tetragonal LiZn4PBi2 (P4/mmm) by PBEsol+D3 => theoretical energy band gap 0.0 eV
cubic Ag2Cu3Se4 (P-43m), (001) biaxial strain, ε = -0.8% by GGA-PBEsol => theoretical energy band gap 0.0 eV
rhombohedral PbZnSeTe (R3m) by GGA-PBEsol => theoretical energy band gap 0.7 eV
hexagonal ordered Ge1.5Si1.5N4 (P-6) by HSE06@PBE => theoretical energy band gap 4.5 eV
tetragonal Sr2SnZrO6 (P4/mmm) by HSEsol => theoretical energy band gap 5.4 eV
trigonal WCrS2Se2 (P3m1), [11-20]–[0001] shear strain: +3.38% by HSE03 => theoretical energy band gap 0.4 eV
tetragonal In (I41/amd) by rSCAN => theoretical energy band gap 0.0 eV [lab value: In (I4/mmm): band gap 0 eV (a metal, no gap)]
orthorhombic CsCdF2I (Pmmm), (001) biaxial strain, ε = +1% by r²SCAN => theoretical energy band gap 2.6 eV
orthorhombic Nb2O5 (Cmmm) by GGA-PBE => theoretical energy band gap 1.5 eV [lab value: Nb2O5 (phase not stated): band gap 3.4 eV (n-type)]
rutile SnO2 (P42/mnm) by WC => theoretical energy band gap 0.9 eV [lab value: band gap 3.62 eV (300 K)]
KBiHf2O6 (Fm-3m) by HSE06@PBE => theoretical energy band gap 2.4 eV
tetragonal ZnSbAsO (P4/nmm), external pressure of 3 GPa by LAK => theoretical energy band gap 0.0 eV
Zr2CSi (Pmc21), on the lattice of Ti2CSi by GGA-PBEsol => theoretical energy band gap 0.0 eV
tetragonal Rb4HCl3 (P4/mmm), -1.5% (100) biaxial strain, out-of-plane dimension fixed by PBE0@PBE => theoretical energy band gap 5.1 eV
trigonal InGaAlAs3 (P3m1), same cell size and shape as InGaAlP3 by GGA-PBE => theoretical energy band gap 0.5 eV
AlN, external pressure of 6 GPa by GW (G0W0 from PBEsol) => theoretical energy band gap 5.9 eV [lab value: AlN (hexagonal, P63mc) at ambient pressure: band gap 6.3 eV]
α-cristobalite-like CO2 (P41212) by GW (G0W0 from PBE) => theoretical energy band gap 9.7 eV
CuPt-ordered InGaSb2 (R3m) by optB86b-vdW => theoretical energy band gap 0.0 eV [lab value: Ga0.5In0.5Sb (alloy, F-43m): band gap 0.34 eV]
Sr2ScTe3F (I4mm), at 3 GPa by HSE06 => theoretical energy band gap 1.5 eV
cubic LiBaTiH6 (F-43m) by HSE06 => theoretical energy band gap 0.0 eV
monoclinic AuCu5Sn6 (C2/m), +0.5% [100] uniaxial strain by GGA-PBEsol => theoretical energy band gap 0.0 eV
Al3B3N5As (P3m1), on the lattice of Ga3B3N5As by rSCAN => theoretical energy band gap 0.0 eV
rhombohedral InBP2 (R3m), (0001) biaxial strain, ε = -2% by GGA-PBE => theoretical energy band gap 0.0 eV
hexagonal WReS2Te2 (P-6m2), external pressure of 6 GPa by MS2 => theoretical energy band gap 0.0 eV